DFT results

formula & symmetry & system & functional & remark & volume [Å³ per atom] & experiment \\
\hline
BaSrNiAsO6 & I-4m2 & - & DFT-PBEsol & - & 11.6 & - \\
ordered W0.5Mo0.5O3 & P4mm & under uniaxial strain of +0.8% in the [100] direction & BLYP & - & 14.9 & - \\
CoPt2Al & R3m & - & PET-OMat-S (machine-learned potential) & - & 14.2 & - \\
ordered SnS0.2Te0.8 & I4/mmm & - & PET-OMAD-S (machine-learned potential) & - & 29.6 & - \\
HfSiC2 & P3m1 & - & DFT (r2SCAN) & - & 13.1 & - \\
TaTe4 & P4/mcc & - & WC & - & 28.6 & TaTe4 (P4cc): volume = 28.89 Å³/atom (diffraction) \\
TiAl3C3 & P63/mmc & +1% biaxial strain in the (0001) plane & MACE-MPA-0 (machine-learned potential) & - & 11.2 & - \\
ordered TaSi0.75Ge0.25 & Pmmm & - & DFT-PBEsol & - & 15.6 & - \\
WSSe & R3m & - & GFN1-xTB (tight binding) & - & 17.7 & - \\
LiBe2SiGe & P4/nmm & - & MACE-MPA-0 (machine-learned potential) & - & 14.3 & - \\
Ba2LaTaO6 & C2/m & +2% biaxial strain parallel to (001) & DFT-PBEsol & - & 16.3 & - \\
WS2 & P6_3/mmc & - & PET-MAD-S 1.6+D3(BJ) (machine-learned potential) & - & 18.0 & volume = 17.68 Å³/atom (diffraction) \\
alpha-quartz GeO2 & P3121 & - & DFT-PBEsol & - & 13.6 & volume = 13.54 Å³/atom (298 K, diffraction) \\
ordered Si0.5Ge0.25Sn0.25 & Cm & under uniaxial strain of +0.5% in the [100] direction & MACE-MPA-0 (machine-learned potential) & - & 24.3 & - \\
ordered Mg0.5Zn0.5O & R3m & -2.4% biaxial strain parallel to (0001) & RPBE & - & 12.3 & - \\
Cd2LiGe & F-43m & - & DFT-PBEsol & - & 19.0 & - \\
TaTiC2 & P4/mmm & - & DFT-PBE & - & 10.7 & - \\
oP10-FeB4 & - & - & DFT-PBEsol & - & 7.1 & volume = 7.28 Å³/atom (diffraction) \\
TlBiS2 & R-3m & under uniaxial strain of -1.2% in the [11-20] direction & PET-OMat-S (machine-learned potential) & - & 27.6 & unstrained TlBiS2 (R-3m): volume = 26.59 Å³/atom (295 K, diffraction) \\
CuInTe2 & C2/m & +0.5% biaxial strain parallel to (100) & MACE-MPA-0 (machine-learned potential) & - & 25.5 & unstrained CuInTe2 (I-42d): volume = 29.33 Å³/atom (diffraction) \\
VMn2Tl & Fm-3m & - & BLYP & doubtful & 16.8 & - \\
ordered WSe1.5Te0.5 & P-6m2 & P3m1-ordered, unlike-pair fraction 9% & PBE+D3(BJ) & - & 20.9 & - \\
MoZrCN & P4/mmm & - & DFT-PBE & - & 11.3 & - \\
MgNi2Al2O7 & C2/c & - & PBE+U & - & 12.1 & - \\